Calculated properties

* full-Heusler Ni₂HfSn in No. 225: r2SCAN0 volume per atom 15 A^3/atom; vs observed: volume = 15.19 Å³/atom (diffraction)